| formula | space group | case | experimental value | method | remark | electron affinity χ [eV] |
|---|---|---|---|---|---|---|
| BiSbTe3 | - | two-dimensional crystal | - | DFT (r2SCAN) | - | 4.4 |
| Zn2SSe | R3m | (11-20) surface, 3.9 Å film | - | HSE06@PBE | - | 3.0 |
| monoclinic hafnium oxide | P21/c | (0 0 1) surface plane, film thickness 7.8 Å | HfO2 (phase not stated): electron affinity 2.7 eV | DFT (r2SCAN) | doubtful: the cells may differ in a second way, such as a distortion that only some of them made, so their differences needn't come from the stated change | 2.8 |
| Sb2SeTe2 | R3m | sheet, 2 layers | - | LAK | doubtful | 3.8 |
| trigonal cadmium germanium nitride (CdGeN2) | P3m1 | (11-20) surface plane, film thickness 9.8 Å | - | DFT-PBEsol | - | 4.9 |
| monoclinic ordered Zr0.5Ti0.5O2 | P2/c | (0 0 1) surface plane, film thickness 7.6 Å | - | PBE+U | - | 3.4 |
| CaZn2Sb2 | - | (10-11) film, about 14 Å thick, with Sn for the outermost Zn | - | DFT-PBE | - | 3.3 |
| monoclinic ordered H2Cd0.5Zn0.5O2 | P2/m | two-dimensional crystal, 2-layer-thick film | - | rev-vdW-DF2 | - | 2.3 |
| wurtzite zinc telluride | P63mc | (10-10) surface plane, film thickness 11.1 Å | ZnTe (zincblende, F-43m): electron affinity 3.53 eV | DFT-PBEsol | - | 3.5 |
| SnO | Pmn21 | sheet, 3 layers | SnO (P4/nmm): electron affinity 3.8 eV (printed film about 4 nm thick, UPS) | PBE+D3(BJ) | - | 3.3 |
| orthorhombic Cd3SeTe2 | Imm2 | (0 1 0) surface plane, film thickness 6.9 Å | - | DFT-PBE | - | 4.0 |
| tetragonal aluminum thiophosphate (AlPS4) | I-4 | (1 0 0) surface plane, film thickness 5.5 Å | - | DFT (r2SCAN) | - | 3.1 |
| rhombohedral ScSbSe2Te | R3m | two-dimensional crystal, 1-layer-thick film | - | DFT (r2SCAN) | doubtful | 5.1 |
| BiSbSTe2 | - | two-dimensional crystal | - | AM05 | - | 4.3 |
| hexagonal WSeTe | P63mc | two-dimensional crystal, 1-layer-thick film | - | PBE+D3(BJ) | doubtful | 3.8 |
| MoCoSi | - | slab model of the (110) surface, approximately 8 Å thick, indexed in the unit cell of the ordered structure | - | DFT-PBE | - | 4.7 |
| monoclinic HfSnO4 | P21/m | (0 1 0) surface plane, film thickness 7.0 Å | - | DFT-PBE | - | 4.4 |
| CuPt-ordered InP0.5As0.5 | - | (11-20) surface plane, film thickness 6.3 Å | - | DFT-PBEsol | - | 4.6 |
| monoclinic TaVO5 | P21/m | (0 1 0) surface plane, film thickness 9.3 Å | - | DFT (r2SCAN) | - | 5.2 |
| yttrium phosphate (YPO4) | - | slab model of the (100) surface, approx. thickness 10 Å, Se instead of the outermost O | - | DFT (r2SCAN) | - | 2.5 |
| tetragonal LiSbO2 | P4mm | two-dimensional crystal, 3-layer-thick film | - | PBE0@PBE | - | 2.8 |
| MgSnBr6 | - | two-dimensional crystal | - | hybrid DFT (HSE06) | - | 5.1 |
| trigonal MoSeTe | P3m1 | two-dimensional crystal, 4-layer-thick film | - | rev-vdW-DF2 | doubtful | 5.2 |
| rhombohedral ordered AlP0.4As0.6 | R3m | (11-20) surface plane, film thickness 8.0 Å | - | DFT-PBE | - | 4.3 |
| Ga3Al2Sb5 | - | (11-20) film, about 9 Å thick ({110} on the underlying cubic axes), with Bi for the outermost Sb | - | DFT-PBE | - | 3.7 |
| lithium hydroxide (LiOH) | - | two-dimensional crystal | - | SCAN | - | 0.8 |
| diamond (carbon) | - | (1 1 0) surface plane, film thickness: 11.4 Å, termination: H | - | DFT-PBEsol | - | 1.0 |
| InSbTe3 | - | two-dimensional crystal | - | PBE0@PBE | doubtful | 4.5 |
| monoclinic Ga3Te2Se | Cm | two-dimensional crystal, 2-layer-thick film | - | DFT (LDA) | - | 3.8 |
| rhombohedral ordered Ga0.75Al0.25P0.5As0.5 | R3m | (11-20) surface plane, film thickness 9.8 Å | - | DFT (LDA) | - | 4.5 |
| InSe | R3m | sheet, 3 layers | InSe (layered, R3m): electron affinity 4.45 eV (few layers) | HSE06@PBE | - | 4.4 |
| monoclinic ordered Hf0.5Zr0.5O2 | P21/m | (0 1 0) surface plane, film thickness 7.2 Å | - | DFT-PBE | - | 2.3 |